Computed values

We ran GGA-PBEsol on the (1 0 0) facet of anti-Ruddlesden–Popper Ca4As2O (film thickness 6.7 Å) and found that its specific surface energy is 1.04 J m⁻².

When the (11-20) facet of rhombohedral SiTiN2 [R-3m] (film thickness 8.3 Å) is calculated with MS2, the electronic density of states near the Fermi level (within about 0.2 eV) is 0.344 states/eV per atom.

We ran GGA-PBE on Pd incorporated on the Pt sublattice (PdPt) in rhombohedral PtMg2Li [R-3m] (25% Pd doping, +2% biaxial strain in the (111) plane) and found that its unit-cell parameter a is 4.633 Å, its length of lattice vector c is 11.07 Å, its average distance from the dopant site to its 8 nearest neighbors is 2.835 Å and its relative change in mean atomic volume is 0.330 %.

When hexagonal Au3Sc [P6_3/mmc] is calculated with r²SCAN, the electronic density of states near the Fermi level (within about 0.4 eV) is 0.474 states/eV per atom.

When CaO (Fm-3m) is measured, the electron affinity is 1 eV. When the (1 1 0) facet of CaO (film thickness 3.4 Å) is calculated with PBE+D3(BJ), the E_vac − E_CBM is 1.51 eV.

In the lab, LiTi2O4 (Fd-3m) shows a volume of 10.55 Å³/atom (diffraction). When spinel LiTi2O4 [Fd-3m] is calculated with GGA-PBEsol, the mean atomic volume is 10.4 Å³ per atom.

When orthorhombic ReW3S8 [Pmm2] is calculated with PBE+D3(BJ), the unit-cell parameter a is 3.144 Å, the b is 12.11 Å and the length of lattice vector c is 5.458 Å.

We ran GGA-PBEsol on monoclinic Sn5Ge4Si [Cm] and found that its unit-cell parameter a is 7.448 Å, its b is 4.307 Å and its length of lattice vector c is 17.84 Å.